Compound, Space group, Case, Functional, Remark, Result, measured
AgCu2SbTe4, I-42m, on the lattice of AgCu2AsTe4, DFT-PBEsol, -, DOS within ~0.2 eV of EF 0.214 states/eV per atom, -
Ag3In, "P-6m2, #187", -, DFT-PBEsol, -, DOS within ~0.2 eV of EF 0.243 states/eV per atom; G_VRH 27.15 GPa; Young's modulus (Voigt–Reuss–Hill average) 74.37 GPa; C11 120.0 GPa; C12 80.51 GPa; C13 75.68 GPa, "Ag3In (alloy, P63/mmc): Young's modulus = 82.3 GPa (303 K, nanoindentation)"
Sc2NiGa3, P3m1, -, DFT-r2SCAN, -, DOS within ~0.2 eV of EF 0.543 states/eV per atom, -
ZrVS3Te, "P3m1, #156", -, vdW-DF2, -, DOS within ~0.2 eV of EF 0.668 states/eV per atom; spin polarization near EF 81.33 %; largest single-site spin moment (m_max) 1.324 μB, -
CaHfPt2, "P4/mmm, #123", -, WC, -, DOS within ~0.2 eV of EF 0.535 states/eV per atom; ⟨vF⟩ 5.618 10⁵ m/s, -
Co2HfSi2, "I4/mmm, #139", "+1.5% equibiaxial strain in (100), other strain components zero", r2SCAN+rVV10, -, DOS within ~0.2 eV of EF 0.433 states/eV per atom; ΔE vs. the undeformed cell 8.663 meV/atom; average in-plane stress (tensile positive) 6.915 GPa, -
Rb2PdCuF6, "Fm-3m, #225", at the lattice parameters of Rb2PdAgF6, DFT-PBEsol, "doubtful: the cells may be in different spin or electronic states, so their differences needn't come from the stated change", DOS within ~0.2 eV of EF 0.258 states/eV per atom, -
ZrAuInSn, "Pmmm, #47", -, SCAN, -, DOS within ~0.2 eV of EF 0.362 states/eV per atom; ⟨vF⟩ 6.507 10⁵ m/s, -
TaPt, "P4/nmm, #129", +3% (100) biaxial strain, PBEsol+SOC, -, DOS within ~0.2 eV of EF 0.491 states/eV per atom; ⟨vF⟩ 5.341 10⁵ m/s, -
La2Rh, "Fm-3m, #225", -, DFT-r2SCAN, -, DOS within ~0.2 eV of EF 0.990 states/eV per atom; ⟨vF⟩ 4.243 10⁵ m/s; C11 108.5 GPa; C12 33.06 GPa; C44 -9.32 GPa, -
GaAl2N2P, "P3m1, #156", uniaxial strain ε = -1.5% along [11-20], DFT-PBEsol, -, DOS within ~0.2 eV of EF 0.110 states/eV per atom; mean ρ0 × λ over crystal directions 44.15 10⁻¹⁶ Ω m²; ΔE vs. the undeformed cell 1.684 meV/atom; uniaxial tensile stress (negative in compression) -2.670 GPa, -
Ti2AlC MAX phase, "P63/mmc, #194", -, TM, -, DOS within ~0.2 eV of EF 0.348 states/eV per atom, -
TiTaPtAl5, Pmm2, -, DFT-PBEsol, -, DOS within ~0.2 eV of EF 0.496 states/eV per atom; G_VRH 85.71 GPa; Young's modulus (Voigt–Reuss–Hill average) 213.7 GPa; Poisson's ratio (Voigt–Reuss–Hill average) 0.246; longitudinal wave speed cL in a polycrystal 5.825 km/s; polycrystalline transverse sound velocity 3.379 km/s, -
NbNi2, "Immm, #71", -, DFT-HSE06, -, DOS within ~0.2 eV of EF 0.452 states/eV per atom; ⟨vF⟩ 6.088 10⁵ m/s, -
W3V, "Fm-3m, #225", -, HISS, -, DOS within ~0.2 eV of EF 0.302 states/eV per atom; ⟨vF⟩ 8.521 10⁵ m/s, -
NbV2C2, "R-3m, #166", -, AM05, -, DOS within ~0.2 eV of EF 0.516 states/eV per atom, -